Simulation summary

Crystal, Space group, System, Functional, Remark, Result, lab value
MoN, "P63/mmc, no. 194", (11-20)-plane biaxial strain: -0.5%, CHGNet 0.3.0 (machine-learned potential), -, volume per atom 10 Å^3/atom, unstrained MoN (P63mc): volume = 10.01 Å³/atom (diffraction)
WSnS2Se2, R3m, at 3 GPa, r²SCAN+D3(BJ), -, lattice constant a 3.416 Å; lattice parameter c 36.03 Å; volumetric mass density 7.177 g/cm3; mean nearest-neighbor separation 2.530 Å, -
BeAg2PbSe4, "I-4, no. 82", -, hybrid DFT (HSE06), doubtful: it includes the strain energy of another functional's geometry, formation energy per atom -0.4 eV/atom, -
Zr2Nb2Ta4SiGe3, "I4mm, no. 107", "ε = +1.6% along [001], all other strain components zero", DFT (r2SCAN), -, mean nearest-neighbor separation 2.732 Å; shortest Ge nearest-neighbour distance 2.747 Å; d_max from Ge to its first coordination shell 2.814 Å, -
CTl4Cl6O, "R3m, no. 160", -, r²SCAN+rVV10, -, volumetric mass density 5.274 g/cm3; mean nearest-neighbor separation 2.497 Å; lattice constant a 11.08 Å; lattice parameter c 9.407 Å; d_avg (Tl site to first-shell neighbours) 2.934 Å, -
β-V2O5, -, (001)-plane biaxial strain: +2%, r²SCAN+D3(BJ), doubtful, effective mass of electrons 1.21 m₀, -
Ti4AuTl3, P4/mmm, -, r²SCAN+SOC, -, formation energy per atom -0.1 eV/atom, -
Ti2TaMoC3, "P-1, no. 2", (010)-plane biaxial strain: +1%, rMS-RPBEl, -, N(E) within ~0.4 eV of E_F 0.423 states/eV per atom, -
V4SSe6Te, "Cm, no. 8", in the Mo4SSe6Te lattice, rev-vdW-DF2, -, N(E) within ~0.4 eV of E_F 0.534 states/eV per atom; spin polarisation in the vicinity of the Fermi level -15.50 %; max. atomic spin moment m_s 0.869 μ_B, -
Bi2Si3S9, "P63/m, no. 176", -, SCAN, doubtful: it includes the strain energy of another functional's geometry, formation energy per atom -0.5 eV/atom, -
cubic Heusler Mn3Ga, -, at 4 GPa, PET-OMat-S (machine-learned potential), -, volume per atom 12 Å^3/atom, -
Fe13Ge3, "Pm-3m, no. 221", under uniaxial strain of -3% in the [111] direction, DFT (PBEsol), -, lattice constant a 5.594 Å; volumetric mass density 8.962 g/cm3; mean nearest-neighbor separation 2.358 Å; shortest Fe nearest-neighbour distance 2.338 Å; d_max from Fe to its first coordination shell 2.464 Å; avg. transverse strain ε_T 0.598 %, unstrained Fe13Ge3 (Pm-3m): a = 5.763 Å
LaNa2BiS4, "P-1, no. 2", "ε = -3% along [001], all other strain components zero", MACE-MPA-0 (machine-learned potential), -, energy relative to the unstrained structure 4.773 meV/atom; uniaxial stress (tension positive) -2.167 GPa, -
Pb8Cd2SeS5Te4, "Cm, no. 8", -, DFT (r2SCAN), -, formation energy per atom -0.6 eV/atom, -
C3H12GaN, "R3m, no. 160", -, SCAN+rVV10, -, directionally averaged hole effective mass (harmonic mean) 1.889 m₀, -
RhPt3, Pmmn, -, MACE-MPA-0 (machine-learned potential), -, volume per atom 15 Å^3/atom, -
Sn2Pb7Si, Cm, -, PET-OMAD-S (machine-learned potential), -, bulk modulus 34 GPa, -
SrMoF6, "C2/m, no. 12", -, BLYP, doubtful: it includes the strain energy of another functional's geometry, formation energy per atom -3.2 eV/atom, -
CdIn2SnAs3P, "Cm, no. 8", "ordering with Cm symmetry, 67% of pairs unlike", PBEsol+D3(BJ), -, calculated E_g 0.0 eV, -
RbLiGeF6, P312, +1% biaxial strain in the (11-20) plane, DFT (r2SCAN), -, median photon energy of the optical transitions 16.85 eV; energy relative to the unstrained structure 0.132 meV/atom; ⟨σ_∥⟩ (tension positive) 0.539 GPa, -
VTaSe4, "P2/c, no. 13", -, DFT (PBEsol), -, spin polarisation in the vicinity of the Fermi level 10.23 %; max. atomic spin moment m_s 0.803 μ_B, -
C15 EuRh2, -, "-3.6% biaxial strain parallel to (001), zero out-of-plane strain", DFT (PBEsol), -, N(E) within ~0.2 eV of E_F 2.365 states/eV per atom; spin polarisation in the vicinity of the Fermi level 76.32 %; max. atomic spin moment m_s 6.590 μ_B; energy relative to the unstrained structure 51.86 meV/atom; ⟨σ_∥⟩ (tension positive) -14.51 GPa, -
Rb3ClBr2, "P-3m1, no. 164", -, SevenNet-l3i5 (machine-learned potential), -, Voigt–Reuss–Hill shear modulus 4.23 GPa; Hill-averaged Young's modulus 11.05 GPa; elastic tensor component C11 14.40 GPa; elastic tensor component C12 4.88 GPa; elastic tensor component C13 8.62 GPa; elastic tensor component C33 13.68 GPa, -
ScTa2Ga4, "I4/mmm, no. 139", -, r²SCAN+rVV10, -, volume per atom 17 Å^3/atom, -
In7AlSb8, Amm2, -, vdW-DF3-opt1, doubtful: it includes the strain energy of another functional's geometry, formation energy per atom -0.1 eV/atom, -
Hf2RuGe, P21/m, -, DFT (PBEsol), -, formation energy per atom -0.6 eV/atom, -
SrMgAl3, "I-4m2, no. 119", -, DFT (r2SCAN), -, formation energy per atom -0.2 eV/atom, -
ZrSn2S4Se2, "C2/m, no. 12", -, PET-MAD-S 1.6+D3(BJ) (machine-learned potential), -, volume per atom 24 Å^3/atom, -
ordered SnSe0.5Te0.5, -, "two-dimensional (2D) nanosheet, +1.2% equibiaxial in-plane strain", DFT (LDA), -, electron affinity 4.0 eV, -
La2MnIr3As4, "P-4m2, no. 115", -, DFT (r2SCAN), -, formation energy per atom -0.9 eV/atom, -
C6H6N2O4S, "Cc, no. 9", under +2.25% shear between [001] and [010], rVV10, doubtful: the cell isn't fully relaxed, effective mass of electrons 5.92 m₀, -
Fe3Pd3Ni2, Pmmm, -, WC, -, net magnetization 1.4 μB per atom, -